Simulation summary

ordered CuBS<sub>1.5</sub>Se<sub>0.5</sub> (space group P1) was studied in DFT (r2SCAN), where its atomic volume equals 14.7 A^3/atom.

Hf<sub>2</sub>Ti<sub>4</sub>NiSb (space group Pm) ((100)-plane biaxial strain: +0.8%) was studied in hybrid DFT (HSE06), where its atomic volume equals 17.8 A^3/atom.

ordered SnSe<sub>0.5</sub>Te<sub>0.5</sub> (space group P4/mmm) was studied in DFT-PBEsol, where its atomic volume equals 28.9 A^3/atom.

Within SevenNet-l3i5 (machine-learned potential), ScTi<sub>2</sub>Cr<sub>3</sub> (space group P4/mmm) ((001)-plane biaxial strain: +2.4%) is found to have an atomic volume of 15.3 A^3/atom.

Fe<sub>3</sub>Ni<sub>7</sub> (space group C2/m) ((001)-plane biaxial strain: +1.5%) was studied in PET-OMat-S (machine-learned potential), where its atomic volume equals 11.3 A^3/atom.

Sc2C (space group P-3m1) (-2.25% biaxial strain in the (0001) plane) was studied in CHGNet 0.3.0 (machine-learned potential), where its atomic volume equals 17.5 A^3/atom.

Within DFT-PBEsol, Sr<sub>2</sub>UCu<sub>2</sub>S<sub>5</sub> (space group C2/m) (uniaxial strain ε = +3% along [001]) is found to have an atomic volume of 21.0 A^3/atom.

Within r2SCAN+rVV10, Ta<sub>2</sub>Nb<sub>7</sub> (space group C2/m) (at a pressure of 8 GPa) is found to have an atomic volume of 17.2 A^3/atom.

Hf<sub>2</sub>Zr<sub>5</sub>C<sub>3</sub>N<sub>4</sub> (space group R3m) (at a pressure of 4 GPa) was studied in DFT-PBEsol, where its atomic volume equals 11.9 A^3/atom.

Within PET-OMat-S (machine-learned potential), Ta<sub>5</sub>Ag<sub>3</sub> (space group C2/m) is found to have an atomic volume of 18.1 A^3/atom.

C23H25NO4 (space group P-1) (at 2 GPa) was studied in r2SCAN+D3(BJ), where its atomic volume equals 8.2 A^3/atom. In experiments on C23H25NO4 (P-1) at ambient pressure, the volume is 9.66 Å³/atom (173 K, diffraction).

Fe<sub>2</sub>Mn (space group C2/m) (uniaxial strain ε = +1.5% along [010]) was studied in PET-OMat-S (machine-learned potential), where its atomic volume equals 11.2 A^3/atom.

TiMoReS<sub>6</sub> (space group Cm) (uniaxial strain ε = +1.2% along [100]) was studied in r2SCAN+D3(BJ), where its atomic volume equals 18.0 A^3/atom.

Mg<sub>7</sub>Sn (space group P-6m2) was studied in DFT-PBEsol, where its atomic volume equals 22.4 A^3/atom.

Within PET-MAD-S 1.6 (machine-learned potential), SrCaAgMg (space group P2<sub>1</sub>/m) is found to have an atomic volume of 32.1 A^3/atom.

FeCoIn (space group P3m1) was studied in DFT-PBEsol, where its atomic volume equals 13.5 A^3/atom.